Calculated properties

PBEsol+DMFT at 600 K, paramagnetic predicts that rhombohedral SrMnO2 (R-3m, #166) (double counting: following, kelvin: 600) has a calculated energy gap of the paramagnetic state from dynamical mean-field theory of 4.2 eV, a largest dynamically screened local magnetic moment along a single axis in the paramagnetic phase (DMFT) of 4.9 μB and a max. local √⟨m_z²⟩ (DMFT) of 4.88 μB.

r2SCAN gives tetragonal NiPd6Zn2Tl (P4/nmm, #129) a bulk modulus K of 158 GPa.

r2SCAN+D4 gives (C2H6O)(Cl2) (P21/m) a magnetic moment of 0.00 Bohr magnetons per atom.

HSE06 predicts that RbBiCdF6 (P-6) has a calculated energy gap of 5.95 eV.

r2SCAN gives monoclinic AgAsS2 (Cc, #9) a magnetic moment of 0.00 Bohr magnetons per atom.

isotropic Eliashberg theory in PBEsol predicts that hexagonal ThAuSi (P-6m2, #187) has a superconducting transition temperature from isotropic Eliashberg theory of 7.7 K.

r2SCAN gives Zr3Ni3SnGe2 (I-4m2) (no spin) a density of 7.52 g/cm³ and an E_coh of 5.48 eV/atom.

r2SCAN gives tetragonal CsLiSe2 (I4/mcm, #140) a density of 3.74 g/cm³, an energy relative to the most stable decomposition products of 92 meV per atom and an E_coh of 2.90 eV/atom.

r2SCAN predicts that tetragonal Cs2Ag2F9 (P422, #89) has an average volume per atom of 21.6 Å³ per atom.

r2SCAN predicts that rhombohedral Fe3ZnC (R-3m, #166) has a density of 7.18 g/cm³, an E_coh of 4.53 eV/atom and a DOS at the Fermi level of 0.336 per eV per atom.

PBE predicts that cubic PtSbSe (P213, #198) has an average volume per atom of 22.1 Å³ per atom.

r2SCAN+rVV10 predicts that tetragonal ZrCu2Si2 (I4/mmm, #139) has a density of 6.45 g/cm³, an energy relative to the most stable decomposition products of -23 meV per atom and a DOS at the Fermi level of 0.20 per eV per atom.

r2SCAN+rVV10 predicts that monoclinic ScHf3N5 (Cm, #8) has an E_form of -2.02 eV/atom.

r2SCAN+rVV10 gives Ag17Te2 (P-1) a bulk modulus K of 83 GPa.

r2SCAN predicts that BaPd3Pb5 (P6/mmm) has an E_form of -0.36 eV/atom.

r2SCAN0 predicts that anhydrite-type NaClO4 has an average volume per atom of 13.0 Å³ per atom. In experiments on it, the volume is 13.58 Å³/atom (diffraction).

r2SCAN predicts that tetragonal WMn4SiB2 (I4/mcm, #140) (remark: the magnetic order is undecided) has a maximum local magnetic moment of 2.70 μB, a J_s of 0.00 T, an absolute value of the spin polarization at E_F of 0.0 % and a lowest energy among non-FM spin configurations, referenced to FM of -2 meV per magnetic atom.

PBE gives orthorhombic Ta7Nb3Ir3Pt7 (Pmm2, #25) an average volume per atom of 16.4 Å³ per atom.

PBE gives rhombohedral Sb3AsO6 (R-3m, #166) an average volume per atom of 19.6 Å³ per atom.

PBE gives YbPt (Pm-3m) a maximum local magnetic moment of 0.22 μB, a J_s of 0.06 T, an absolute value of the spin polarization at E_F of 84 % and a lowest energy among non-FM spin configurations, referenced to FM of 2 meV per magnetic atom.

HSE06 predicts that Rb2Y2SnSe5 (P21/m) has a calculated energy gap of 1.63 eV.

r2SCAN predicts that Ba2PbTeO6 (R-3) has an average volume per atom of 16.2 Å³ per atom.

r2SCAN predicts that rhombohedral PaMo6S8 (R-3, #148) has an E_form of -1.02 eV/atom.

PBE predicts that PdIn (Pm-3m) has a density of 10.17 g/cm³, an energy relative to the most stable decomposition products of 13 meV per atom, an E_coh of 3.50 eV/atom and a DOS at the Fermi level of 0.40 per eV per atom.

rev-vdW-DF2 gives tetragonal GeBrCl (P4mm, #99) a calculated energy gap of 0.94 eV.

r2SCAN predicts that trigonal Be9BO9N (P3m1, #156) has a magnetic moment of 0.00 Bohr magnetons per atom.

r2SCAN gives orthorhombic CrBeB (Pnma, #62) an E_form of -0.30 eV/atom.

r2SCAN gives Rb4Pb2Zr3O7 (P-1) a density of 4.62 g/cm³, an energy relative to the most stable decomposition products of 41 meV per atom and an E_coh of 5.32 eV/atom.

HSE06 predicts that monoclinic YAc3Te6 (P21/m, #11) has a calculated energy gap of 0.84 eV.

r2SCAN gives trigonal Pd6Cu2B (P-3m1, #164) a bulk modulus K of 169 GPa.

PBE gives cubic PtGa (P213, #198) an E_form of -0.62 eV/atom. In the lab, it shows a formation enthalpy of -114.6 kJ/mol (298 K, direct synthesis calorimetry).

r2SCAN+U gives rhombohedral Co3O3(PO4) (R3m, #160) a maximum local magnetic moment of 2.84 μB, a J_s of 0.00 T and a lowest energy among non-FM spin configurations, referenced to FM of -198 meV per magnetic atom.